Computed values

LuLiCs₂I₆ [Fm-3m, cubic] by DFT-LDA (remark: doubtful: it includes the strain energy of another functional's geometry) → E_form -1.73 eV/atom
Pt₅S₅O₃ [Cm, monoclinic] by MS1 (remark: doubtful: it includes the strain energy of another functional's geometry) → E_form -0.23 eV/atom
Al₂Rb₂As₂O [C2/m, monoclinic] by HSE → E_form -1.24 eV/atom
La2Li3AlGa4 [P-4m2] by HSE (remark: doubtful: it includes the strain energy of another functional's geometry) → E_form -0.49 eV/atom
PbGe9 [I-4m2] by MACE-MPA-0 (machine-learned potential) → E_form 0.07 eV/atom
ScSrBa₂O₆ [Fm-3m, cubic] by r²SCAN → E_form -2.43 eV/atom
C15 ZrCo2 [Fd-3m] by RPA@r²SCAN → E_form -0.26 eV/atom; vs observed: formation enthalpy -107 kJ/mol (298 K, direct synthesis calorimetry)
Sc6FeAl2 [P-62m] by MACE-MPA-0 (machine-learned potential) → E_form -0.26 eV/atom